Simulation summary

| compound | symmetry | theory | result | measured |
|---|---|---|---|---|
| orthorhombic Na2Ga2GeS6 | Fdd2 | PBE | lattice parameter a 12.655 Å; length of lattice vector b 22.980 Å; unit-cell parameter c 7.458 Å | a = 12.405, b = 22.73, c = 7.274 Å (single crystal, 293 K, single-crystal X-ray diffraction, on the paper's own axes) |
| monoclinic KEuGeS4 | P21 | optB88-vdW | lattice parameter a 6.691 Å; length of lattice vector b 6.573 Å; unit-cell parameter c 8.616 Å; unit cell parameter beta 107.94 degrees | - |
| B33 ZrNi | - | LAK | lattice parameter a 3.298 Å; length of lattice vector b 10.214 Å; unit-cell parameter c 4.121 Å | a = 3.268, b = 9.937, c = 4.101 Å (diffraction, on the paper's own axes) |
| L12-ordered CoPt3 | - | BEEF-vdW | lattice parameter a 3.916 Å | a = 3.831 Å (diffraction) |
| rhombohedral CsYTe3O8 | R-3 | SCAN | lattice parameter a 7.326 Å; unit-cell parameter c 29.064 Å | a = 7.377, c = 28.933 Å (298 K, diffraction) |
| tetragonal strontium peroxide | I4/mmm | HSE06 | lattice parameter a 3.537 Å; unit-cell parameter c 6.704 Å | a = 3.567, c = 6.616 Å (tetragonal CaC2 type) |
| rhombohedral chromium(III) fluoride | R-3c | RPBE | lattice parameter a 5.252 Å; unit-cell parameter c 13.437 Å | a = 4.98, c = 13.22 Å (trigonal) |
| monoclinic copper(II) fluoride | P21/c | PBE | lattice parameter a 3.448 Å; length of lattice vector b 4.614 Å; unit-cell parameter c 5.363 Å; unit cell parameter beta 119.31 degrees | a = 3.294, b = 4.568, c = 5.358 Å (4.2 K, neutron powder diffraction, on the paper's own axes) |
| rhombohedral zinc silicate | R-3 | HSE06 | lattice parameter a 13.986 Å; unit-cell parameter c 9.322 Å | a = 13.94, c = 9.309 Å (willemite (phenacite type), 298 K, X-ray diffraction) |
| double perovskite cesium sodium iron chloride | - | AM05 | lattice parameter a 10.431 Å | a = 10.34 Å (300 K, diffraction) |
| CaB4O7 | P21/c | r2SCAN | lattice parameter a 7.812 Å; length of lattice vector b 9.880 Å; unit-cell parameter c 14.395 Å; unit cell parameter beta 121.37 degrees | - |
| Tl4PbTe3 | I4/mcm | r2SCANh | lattice parameter a 8.946 Å; unit-cell parameter c 13.348 Å | a = 8.841 Å (tetragonal) |